Computed values

Q: What does HSE give for rock salt SrTe (space group #225)?
A: The calculated bandgap energy is 2.48 eV.
As measured, it has a smallest direct gap of 3.6 eV (optical spectroscopy).

Q: What does r2SCAN+D3(BJ)-ATM+SOC give for Zn5S2Se3 (space group #44)?
A: The calculated bandgap energy is 2.02 eV.
As measured, ZnS0.4Se0.6 (alloy, F-43m) has a band gap of 2.83 eV (film, optical transmittance).

Q: What does HSE give for Ti4AgC2Sb (space group #187)?
A: The calculated bandgap energy is 0.00 eV.

Task: estimate the HSEsol result for TbGeBi (space group #63).
Answer: calculated bandgap energy 0.00 eV

Task: estimate the HSE result for Mg5S4Te (space group #119) (+2% biaxial strain in the (001) plane, other dimensions held).
Answer: calculated bandgap energy 2.53 eV

Q: What does rev-vdW-DF2 give for Ta4CN3 (space group #35)?
A: The calculated bandgap energy is 0.00 eV.

Q: What does HISS give for SrIr2As2 (space group #139)?
A: The calculated bandgap energy is 0.00 eV.

Q: What does HSE give for Ti2VMoN2 (space group Imm2) (-3% uniaxial strain along [001], other dimensions held)?
A: The calculated bandgap energy is 0.00 eV.

Task: estimate the HSE result for Cd2HgZnSeS3 (space group #25).
Answer: calculated bandgap energy 1.61 eV

Task: estimate the HSE result for TiMo2Ir (space group #216) (on the lattice of TiMo2Al).
Answer: calculated bandgap energy 0.00 eV

Q: What does SOGGA give for PdPt3Te4 (space group #12)?
A: The calculated bandgap energy is 0.00 eV.

Q: What does r²SCAN give for MgRh2Si (space group Fm-3m)?
A: The calculated bandgap energy is 0.00 eV.

Task: estimate the PBE0 result for MgCd2Zn4O7 (space group Cm) (+0.5% biaxial strain in the (001) plane).
Answer: calculated bandgap energy 2.87 eV

Task: estimate the GGA-PBEsol result for AuZn3 (space group #194) (on the lattice of PdZn3).
Answer: calculated bandgap energy 0.00 eV
As measured, unstrained AuZn3 (primitive cubic, Pm-3n) has a band gap of 0 eV (a metal, no gap).

Task: estimate the HISS result for Ti2Sn (space group #139).
Answer: calculated bandgap energy 0.00 eV

Task: estimate the PBEsol+SOC result for Na3Li3TePo2 (space group #44) (+2.25% uniaxial strain along [001]).
Answer: calculated bandgap energy 1.09 eV

Task: estimate the DFT-LDA result for Rb2TlTaSe4 (space group #121).
Answer: calculated bandgap energy 1.84 eV

Task: estimate the N12-SX result for Ge4SF6 (space group #146).
Answer: calculated bandgap energy 4.22 eV

Task: estimate the GGA-PBEsol result for TaPdNi2Ge2 (space group P4mm).
Answer: calculated bandgap energy 0.00 eV

Task: estimate the HISS result for MgPb4Se2Te3 (space group #160).
Answer: calculated bandgap energy 1.18 eV

Q: What does HISS give for MgLaCu2 (space group #194)?
A: The calculated bandgap energy is 0.00 eV.

Task: estimate the GGA-PBEsol result for VCo3Al2 (space group P4/mmm) (+1.2% uniaxial strain along [001]).
Answer: calculated bandgap energy 0.00 eV

Q: What does HSE give for CaTe (space group #194) (at 1.5 GPa, started as NiAs type)?
A: The calculated bandgap energy is 2.34 eV.
Measurements on CaTe (Fm-3m) at ambient pressure find an optical gap of 4.1 eV.

Q: What does HSE give for SO3 (space group #182)?
A: The calculated bandgap energy is 0.90 eV.

Task: estimate the HSE result for TiNb2Pt (space group #131).
Answer: calculated bandgap energy 0.00 eV

Q: What does HSE give for Ga2AlN3 (space group P3m1) (+1% uniaxial strain along [0001])?
A: The calculated bandgap energy is 3.55 eV.
As measured, Ga2AlN3 (alloy, P63mc) has a band gap of 4.09 eV (film, photoluminescence peak).

Task: estimate the HSE result for L10 IrMn (space group #123) (+1.8% shear strain between [110] and [001]).
Answer: calculated bandgap energy 0.00 eV

Q: What does mBEEF give for Cs2LiInI4 (space group #10) (remark: doubtful: it relaxed to a cell whose proportions differ from the given one's by over 8%)?
A: The calculated bandgap energy is 3.08 eV.

Task: estimate the HSE result for Au2Al (space group #140).
Answer: calculated bandgap energy 0.00 eV
When Au2Al (phase not stated) is measured, the band gap is 0 eV (metallic, no gap).

Q: What does HISS give for In4N3As (space group P3m1) (-1.2% uniaxial strain along [0001])?
A: The calculated bandgap energy is 0.00 eV.

Q: What does HSE give for Rb3LuCl6 (space group #148)?
A: The calculated bandgap energy is 6.43 eV.

Q: What does HSE give for MgSnN2 (space group #122) (-2% uniaxial strain along [100])?
A: The calculated bandgap energy is 2.15 eV.
Experiment gives unstrained MgSnN2 (alloy, Fm-3m) a band gap of 2.3 eV.